Computed values

Within GGA-PBEsol, rhombohedral elemental antimony (-0.5% biaxial strain in the (0001) plane) is found to have a computed E_gap of 0.0 eV. Measurements on unstrained Sb (amorphous) find a band gap of 0.1 eV.
Within PET-OMat-S (machine-learned potential), Cu₂SiPAs (space group P4mm) is found to have a mean atomic volume of 16 Å3/atom.
MnP-type platinum monogermanide (+4.5% shear strain between [001] and [010]) was studied in SevenNet-l3i5 (machine-learned potential), where its strain energy equals 2.641 meV per atom and its τ equals 1.098 GPa.
SnSeTe (space group P3m1) was studied in optB88-vdW, where its bulk modulus B equals 48 GPa.
Within GGA-PBEsol, marcasite-type osmium diantimonide (+2% uniaxial strain along [100]) is found to have a computed E_gap of 0.2 eV. In the lab, unstrained OsSb2 (Pnnm) shows an optical gap of 0.21 eV (at 298 K, by diffuse reflectance).
Within GGA-PBE, MnTe (space group P63/mmc) (at 3 GPa) is found to have a theoretical density of 6.986 g/cm3, an average nearest-neighbor distance of 2.805 Å and a shortest interatomic distance involving Mn of 2.805 Å. In experiments on MnTe (hexagonal, P63/mmc) at ambient pressure, the density is 6 g/cm³ (298 K).
Within SevenNet-0 (machine-learned potential), TiGeO₄ (space group Pnc2) is found to have a ΔE_f of -2.3 eV atom⁻¹.
Within GGA-PBE, Sn2GeSi (space group Pmm2) is found to have a longest Ge bond length in the first coordination shell of 2.677 Å.
Nb₄Pd₃P₈ (space group P4̄m2) (at 3 GPa) was studied in SevenNet-0 (machine-learned potential), where its mean atomic volume equals 15 Å3/atom.
Ge5Si3 (space group P3m1) (+2.4% uniaxial strain along [1-100]) was studied in GFN1-xTB (tight binding) (remark: without LO-TO splitting), where its maximum zone-center phonon frequency (no LO-TO splitting) equals 419 1/cm.
Within PET-OMat-S (machine-learned potential), OsRu₃Sb₈ (space group C2/m) is found to have a modulus of rigidity (Hill average) of 71.01 GPa, an aggregate Young's modulus Y (VRH) of 177.3 GPa, a VRH Poisson's ratio of 0.249, a longitudinal sound speed in the polycrystalline material of 4.784 km/s, a polycrystalline shear wave velocity of 2.767 km/s and a Debye temperature from elastic wave velocities of 326.9 K.
Within GGA-PBEsol, CoMnNi (space group P3m1) (remark: doubtful) is found to have a theoretical density of 9.412 g/cm3, an average nearest-neighbor distance of 2.384 Å, an a-axis length of 2.425 Å, a length of lattice vector c of 5.976 Å and a Mn-site bond length averaged over the 12 nearest neighbours of 2.419 Å.
Within MACE-MPA-0 (machine-learned potential), WMo₃Ru₄ (space group P6̄m2) is found to have a bulk modulus B of 276 GPa.
TiMo₂B₆ (space group R3̄m) was studied in GGA-PBEsol, where its N(E) within ~0.2 eV of E_F equals 0.421 states/eV per atom, its modulus of rigidity (Hill average) equals 194.1 GPa, its aggregate Young's modulus Y (VRH) equals 477.8 GPa, its C11 equals 625.4 GPa, its C12 equals 125.9 GPa and its C13 equals 194.0 GPa.
Cd₅SSe₂Te₂ (space group R3m) was studied in PET-OMat-S (machine-learned potential), where its mean atomic volume equals 26 Å3/atom.
Within GGA-PBE, TaReSe₄ (space group P6̄m2) (on the lattice of TiReSe4) is found to have a N(E) within ~0.2 eV of E_F of 0.737 states/eV per atom.